* tetragonal Bi2S3 (P-421c): HSE06 calculated VBM–CBM gap 1.99 eV [experiment: Bi2S3 (Pnma): band gap 1.3 eV (298 K)]
* tetragonal TiPtPd (P4/nmm): vdW-DF2 calculated VBM–CBM gap 0.00 eV
* triclinic KB3S5 (P1), under uniaxial strain of +2.4% in the [010] direction: BEEF-vdW calculated VBM–CBM gap 2.72 eV
* LiAgTe (Cmme): B1WC calculated VBM–CBM gap 2.69 eV
* tetragonal ordered Mg0.5Hg0.5SnP2 (I-4), under uniaxial strain of -1.6% in the [001] direction: r2SCAN calculated VBM–CBM gap 0.93 eV
* cubic K3BiTe4 (I-43m), using the K3SbTe4 cell parameters: r2SCAN0 calculated VBM–CBM gap 1.01 eV
* tetragonal NbRh (P4/mmm), +2.4% shear deformation between [100] and [001]: HSE06 calculated VBM–CBM gap 0.00 eV [experiment: unstrained NbRh (L1_0, P4/mmm): band gap 0 eV (a metal, no gap)]
* trigonal Ba3SrNb2O9 (P-3m1): DD-PBE0 calculated VBM–CBM gap 5.06 eV
* cubic Ba2InPO6 (Fm-3m), (001) biaxial strain, ε = +2.25%: DD-r2SCANH calculated VBM–CBM gap 2.89 eV
* rhombohedral Ti2SiO (R3m): HSE12 calculated VBM–CBM gap 0.00 eV
* trigonal ordered Ba0.5Ca0.5LiP (P-3m1): TPSS calculated VBM–CBM gap 0.78 eV
* orthorhombic Sc3W2Se (Immm): HSE06 calculated VBM–CBM gap 0.00 eV
* monoclinic N (C2/c): rev-vdW-DF2 calculated VBM–CBM gap 7.21 eV [experiment: N2 (Pa-3): optical gap 8.5 eV (film, 6 K, VUV absorption)]
* CdZnGe2Bi4 (I-4), -4.5% biaxial strain in the (001) plane: HSE06 calculated VBM–CBM gap 0.00 eV
* Ga3AlAsSbP2 (Pmm2): r2SCAN calculated VBM–CBM gap 0.87 eV
* monoclinic C4O6 (P21/c), 8 GPa: r2SCAN+D4 calculated VBM–CBM gap 3.97 eV